Computed values

Q: What does DFT (r2SCAN) give for V₃Mn₄Ge (space group Pmmm)?
A: The bulk modulus B is 104 GPa.

Task: estimate the r²SCAN+rVV10 result for BaO (space group Pm-3n).
Answer: bulk modulus B 45 GPa
When BaO (Fm-3m) is measured, the bulk modulus is 72 GPa (powder).

Task: estimate the DFT (r2SCAN) result for Li₃TaO₄ (space group Pmn2₁).
Answer: bulk modulus B 64 GPa

Task: estimate the r²SCAN+U+rVV10 result for KTi₂Cl₆ (space group C2/m).
Answer: bulk modulus B 23 GPa